Calculated properties

With LDA+U, we obtain for CoReSe₄ in Cmmm, orthorhombic a density of states within about 0.2 eV of the Fermi energy of 0.762 states/eV per atom.
With vdW-DF2, we obtain for In₂Al₄AsPSb₄ in Cm, monoclinic (+3.38% shear deformation between [001] and [010]) (remark: doubtful: the k-mesh, or the interpolation on it, may be too coarse) a strain energy of 2.247 meV atom⁻¹ and a shearing stress (τ) of 0.755 GPa.
With HISS, we obtain for V₆CSb in R3̄, rhombohedral an atomic volume of 13 Å3/atom.
Calculations on Ga₃N₂Sb in R3, rhombohedral with BLYP (remark: doubtful: it includes the strain energy of another functional's geometry) yield a heat of formation of 0.1 eV atom⁻¹.
With DFT (LDA), we obtain for AsInS₂ in R3m, rhombohedral (remark: doubtful: it relaxed to a cell whose proportions differ from the given one's by over 8%) an elastic stiffness c33 of 63.09 GPa, an elastic stiffness c44 of 20.54 GPa, a Poisson's ratio (Voigt–Reuss–Hill average) of 0.272, a polycrystalline longitudinal elastic wave velocity vl of 3.810 km s⁻¹, an isotropic aggregate VS of 2.134 km s⁻¹ and a Debye temperature (elastic) of 254.5 K.
Calculations on C₈H₄N₂S₂ in P2₁/c, monoclinic (under 6 GPa pressure) with rVV10 yield an atomic volume of 9 Å3/atom. As measured, C8H4N2S2 (P21/c) at ambient pressure has a volume of 11.69 Å³/atom (153 K, diffraction).
Calculations on ZrNbMn₄ in F4̄3m, cubic (up-up-down-down magnetic structure) with GAM (remark: doubtful) yield an atomic volume of 16 Å3/atom.
With DFT-PBEsol, we obtain for Ir21B6Sn2 in Fm-3m a density of states within about 0.4 eV of the Fermi energy of 0.664 states/eV per atom.
Calculations on TiCo2Ge in Fm-3m with DFT-PBEsol yield a net spin moment of 0.5 μ_B/atom. Experimentally, it has a saturation moment per atom of 0.4975 μB (polycrystal, 2 K, SQUID-VSM saturation magnetization).
With rev-vdW-DF2, we obtain for Cr₂S₃Se in P3m1, trigonal (+1% biaxial strain in (0001), no Poisson relaxation) a strain energy of 2.379 meV atom⁻¹ and an average in-plane normal stress (+ tensile, − compressive) of 2.387 GPa.
With optPBE-vdW, we obtain for nickel monosilicide (NiSi) in Pmmn, orthorhombic (+3.38% shear deformation between [001] and [010]) an optical reflectance for 589 nm light of 55.48 %, a n(589 nm) of 3.338, an Im(ñ) at 589 nm of 3.342, a n(193 nm) of 1.517 and an Im(ñ) at 193 nm of 2.703. As measured, NiSi (Pnma) has a refractive index of 2.431 (at 590.4 nm, polycrystalline film).
With DFT-HSE06, we obtain for YAg2In2 in I4/mmm a density of states within about 0.2 eV of the Fermi energy of 0.419 states/eV per atom, an elastic stiffness c11 of 63.35 GPa, an elastic stiffness c12 of 87.41 GPa, an elastic stiffness c13 of 61.39 GPa, an elastic stiffness c33 of 102.1 GPa and an elastic stiffness c44 of 23.13 GPa.
With SCAN+rVV10, we obtain for YInAl2N4 in C2/m (remark: doubtful) an electron band mass of 0.51 m_0.
With GAM, we obtain for scandium monotelluride (ScTe) in P6₃/mmc, hexagonal an atomic volume of 26 Å3/atom. Measurements on ScTe (P63/mmc) find a volume of 24.71 Å³/atom (293 K, diffraction).
Calculations on VSn₂Pt₂Se₁₀ in P3̄m1, trigonal with TASK yield a density of states within about 0.4 eV of the Fermi energy of 0.228 states/eV per atom, a spin polarization near the Fermi level of 66.05 % and a max. atomic spin moment ms of 2.001 Bohr magnetons.
With DFT-HSE06, we obtain for IrCoRhAl₄ in Amm2, orthorhombic (biaxial ε∥ = +2%, (001) plane) an atomic volume of 14 Å3/atom.
With DFT-r2SCAN, we obtain for SrGeS2 in P4/mmm a ρ_calc of 3.862 g/cm³, a ⟨dNN⟩ of 2.885 Å, a unit cell dimension a of 4.089 Å, a length of lattice vector c of 5.770 Å and an average distance from the Sr site to its 6 nearest neighbors of 2.889 Å.
Calculations on MnAu7 in I4/mmm with DFT-PBEsol yield an atomic volume of 17 Å3/atom.
Calculations on Rb2SeI6 in Fm-3m with DFT-r2SCAN yield an electron band mass of 0.25 m_0.
Calculations on Hf₄BP₃ in Pm3̄m, cubic (under 6 GPa pressure) with DFT-r2SCAN yield an atomic volume of 16 Å3/atom.
Calculations on SrFe2Se6 in P-31m (at 1.5 GPa) with DFT-r2SCAN (remark: doubtful: it relaxed to a cell whose proportions differ from the given one's by over 8%) yield an atomic volume of 24 Å3/atom.
Calculations on C8H4As2 in P21/c with r2SCAN+D4 yield a hole effective mass mh* harmonically averaged over directions of 1.286 m_0.
Calculations on Cs₂NaSbClF₅ in I4mm, tetragonal with vdW-DF-cx+U yield a calculated lowest direct bandgap of 4.060 eV.
With BLYP, we obtain for MgTe in F-43m (at 1.5 GPa) an atomic volume of 34 Å3/atom. Measurements on MgTe (P63mc) at ambient pressure find a volume of 33.00 Å³/atom (diffraction).